Ta4N5 (I4/m, #87) by r2SCAN => volume 11.2 Å³/atom
TiTaSe (P4/nmm) by PBEsol => theoretical band gap 0.00 eV
ZnBe3Te4 (P-43m) by AMSET without the carriers' screening of phonons (r²SCAN's bands fitted to HSE06's, with spin-orbit coupling) => mobility of electrons at 600 K by AMSET 53 cm²/(V s), peak power factor with electrons at 600 K by AMSET 37.3 μW/(cm K²), Seebeck coefficient with 10¹⁹ electrons per cm³ at 600 K by AMSET -432 μV/K, peak figure of merit with electrons at 600 K for an assumed lattice 1.10, mobility of electrons at 600 K by AMSET along the second-best axis 53 cm²/(V s), rate at which polar phonons scatter electrons in the pure crystal at 600 K 59.8 per ps
InAl3Sb4 (P-43m, #215) by HSEsol => electronic permittivity 10.66, lowest optical vibration at Γ 54 cm⁻¹, highest vibration at Γ, with the longitudinal shift 337 cm⁻¹
AgMg2AlS4 (Pmn2_1, #31), (120) surface by r²SCAN+rVV10 => surface energy 0.67 J/m2
KDySe4 (P4/nbm) by r²SCAN+rVV10 (remark: 4f moments left out) => net magnetic moment 0.00 μB/atom
Sr2Zr7O16 (R-3) by r²SCAN+rVV10 => bulk modulus 191 GPa
Cu6ZnFe2Ge3S12 (I-4, #82) by HSE06 => theoretical band gap 1.89 eV
In3AlP4 (P-43m, #215), start: r²SCAN by G0W0 from r²SCAN => least direct gap by G0W0 from r2SCAN 2.12 eV, excess of the least direct gap over the band gap by G0W0 from r2SCAN 0.00 eV; vs experimental value: In3AlP4 (alloy, P63mc): band gap 2.05 eV (nanostructure, 300 K, cathodoluminescence)
SrMgPd (P21/c) by r²SCAN, for the best-conducting or the mean polarisation => energy of the lowest plasmon for the best-conducting or the mean polarisation 7.65 eV
Ba2Sn3O8 (C2/m, #12) by r²SCAN0 => net magnetic moment 0.00 μB/atom
Mo5Ge3 (I4/mcm), (112) surface by r2SCAN => work function 4.17 eV
BeCdGe2As4 (I-4, #82), (100) surface by r2SCAN => ionization energy 5.02 eV
TiMo (Cmmm, #65) by revTPSS => density 7.67 g/cm³, states at Fermi level 1.15 per eV per atom
Er3Au3Sb4 (I-43d, #220), (411) surface by r²SCAN+rVV10 (remark: perhaps lowered by a distortion) => surface energy 1.22 J/m2
HfTiCN (R3m) by Meep, on r²SCAN => wire-grid extinction ratio at 365 nm 24.1 dB, wire-grid transmittance at 365 nm 67 %
Ta2Te3 (C2/m, #12) by optB86b-vdW => formation energy -0.34 eV/atom
AgGaSeS (I2_12_12_1, #24) by HSE06 => volume 23.4 Å³/atom
HfV2O6 (C2/m, #12) by r²SCAN+U => free path beyond which half of the heat is carried at 300 K by the Boltzmann equation in r2SCAN+U 36.7 nm, share of the heat-carrying phonons' scattering that is by four-phonon collisions at 300 K by the Boltzmann equation in r2SCAN+U 9.0 %
CaCdW2O8 (I-4, #82) by at 0 K, r²SCAN => largest clamped Pockels coefficient r 0.50 pm/V, largest clamped n³r over the permittivity along the field 0.31 pm/V, clamped n³r in the best direction 3.86 pm/V
neodymium gallium oxide (NdGaO3) (Pnma, #62) by r²SCAN with the gap of HSE06, with independent particles => film's extinction coefficient k at 193 nm 0.18, film's refractive index n at 193 nm 2.57
YZr3N4 (Pm-3m, #221) by r2SCAN => plasma energy in r2SCAN 7.42 eV, resistivity at 300 K of a square wire 8 nm wide in r2SCAN 24.9 μΩ cm, phonon-limited resistivity at 77 K by Ziman's formula 1.59 μΩ cm, Drude lifetime of the electrons at 300 K in r2SCAN 5.3 fs, rise of the phonon-limited resistivity with temperature at 300 K in r2SCAN 0.423 % per K, ratio of the highest to the lowest resistivity by direction in r2SCAN 1.00
Sc2TiPt3 (Immm) by r2SCAN => density 11.40 g/cm³, energy above competing phases -10 meV/atom, cohesive energy 6.19 eV/atom, states at Fermi level 0.46 per eV per atom
In2GeTe (I-42d, #122) by r²SCAN+rVV10 => net magnetic moment 0.00 μB/atom
beta-Ta2H (C222), (111) surface by r2SCAN => surface energy 2.59 J/m2
Mg6SeS5 (C2/m, #12) by HSE06 => theoretical least direct gap 3.62 eV
CdAlBiTe (R3m, #160) by r²SCAN's bands fitted to HSE06's (with spin-orbit coupling) => band gap of the bands used, in HSE06 with spin-orbit coupling 0.32 eV
TiGeO4 (Cmmm) by r2SCAN => bulk modulus 241 GPa
Mg2Co3O8 (C2/m, #12) by r2SCAN => theoretical band gap 0.14 eV
PdTeSe (P-3m1) by rev-vdW-DF2 => formation energy -0.30 eV/atom
Al6C3N2 (R-3m, #166) by HSE06 => lattice thermal conductivity in its best direction at 300 K by the Boltzmann equation in HSE06 46.49 W/(m K)
dimolybdenum trioxide (Mo2O3) (R-3c, #167) by HSE06 => formation energy -1.70 eV/atom